## silicon carbide (P-6m2)
PET-OMAD-S (machine-learned potential) results
ΔEf: -0.1 eV per atom
observed: SiC (3C, F-43m): formation enthalpy = -62.7 kJ/mol (298 K)

## HfSn2GeO8 (Imm2)
PBE+U results
average electron effective mass: 0.24 m_0

## cubic NaTaO3 (Pm-3m)
LDA results
V/N: 12 Å3/atom
observed: volume = 12.15 Å³/atom (diffraction)

## iridium diphosphide (P21/c)
r²SCAN results
average of the 4 shortest interatomic distances from the P site: 2.336 Å

## ScAlO3 perovskite (Pnma), -2.4% biaxial strain in the (001) plane
PET-MAD-S 1.6 (machine-learned potential) results
energy difference ΔE with respect to the unstrained lattice: 15.22 meV atom⁻¹
mean biaxial stress (tension positive): -11.35 GPa

## IrSn2 (Fm-3m)
revPBE results
wavenumber of the lowest-lying optical phonon at the Brillouin zone centre (negative if imaginary): 136.7 cm^-1

## WVO4 (Cmmm), ε_biax = +1% in the (001) plane
LDA results
D(E) averaged from about 0.2 eV below to about 0.2 eV above EF: 0.536 states/eV per atom
energy difference ΔE with respect to the unstrained lattice: 3.348 meV atom⁻¹
mean biaxial stress (tension positive): 5.677 GPa

## cesium bisulfate (P21/c), -2.4% strain applied along the [100] axis
LDA results
calculated band-gap energy: 5.4 eV